First-principles data

Mn2SnSe4 (space group Cmmm); DFT-r2SCAN; computed minimum vertical gap between the valence and conduction bands: 0.63 eV
SnS (space group Cmc21); DFT-HSE06; computed minimum vertical gap between the valence and conduction bands: 1.58 eV [measured: SnS (orthorhombic, Pnma): smallest direct gap = 1.3 eV (bulk)]
BaPoO3 (space group P63mc); DFT-HSE06; computed minimum vertical gap between the valence and conduction bands: 5.16 eV
YAlF6 (space group R-3); r²SCAN0; computed minimum vertical gap between the valence and conduction bands: 11.15 eV; ρ: 3.30 g/cc; energy relative to competing phases: 41 meV/atom
YBS3 (space group P21); r²SCANh; computed minimum vertical gap between the valence and conduction bands: 3.15 eV; ρ: 2.84 g/cc
K2NaGaAs2 (space group Ibam); DFT-HSE06; computed minimum vertical gap between the valence and conduction bands: 1.70 eV
LiGaS2 (space group P-4m2); vdW-DF3-opt2; computed minimum vertical gap between the valence and conduction bands: 2.11 eV [measured: LiGaS2 (orthorhombic Pna21): band gap = 4.15 eV (single crystal, optical absorption)]
Ca5Sb2Te3Cl10 (space group R-3m); DFT-HSE06; computed minimum vertical gap between the valence and conduction bands: 1.15 eV